Crystal, Symmetry, System, lab value, Functional, Remark, Result
layered perovskite Ta2SrLi2O7, "I4/mmm, no. 139", -, -, r²SCAN, -, modulus of rigidity 86 GPa; tensile modulus 209 GPa
Rb4Te, Pm-3m, -, -, GGA-PBE, -, net spin moment 0.00 μB per atom
VCs3S4, "Cmc21, no. 36", -, "VCs3S4 (Pnma): volume = 33.38 Å³/atom (153 K, diffraction)", GGA-PBE, -, V/N 37.7 Å^3/atom
RuTlF6, "R-3m, no. 166", -, -, r²SCAN, -, crystallographic density D_x 5.40 g cm⁻³; decomposition energy (negative if stable) -60 meV atom⁻¹; E_coh per atom 3.79 eV atom⁻¹
Al3CuNi, "P3m1, no. 156", -, -, GGA-PBEsol, -, formation enthalpy -0.43 eV atom⁻¹
Bi2PrO4I, "P4/mmm, no. 123", -, -, r2SCAN+rVV10, 4f levels left out, calculated energy gap 1.67 eV
filled skutterudite Fe4ThP12, -, "gap: HSE06, wavelength: 589, thickness: 500", -, "an independent-particle absorption spectrum (r2SCAN, shifted to HSE06's gap)", -, calculated absorption onset offset E_onset − E_g 1.00 eV; spread in the absorption edge across light polarizations 0.00 eV; abs. coeff. (589 nm) 1.61 per μm; photovoltaic efficiency limit for an absorber thickness of 500 nm 10.2 %
NaNi3O6, C2/m, -, -, r²SCAN, -, V/N 11.5 Å^3/atom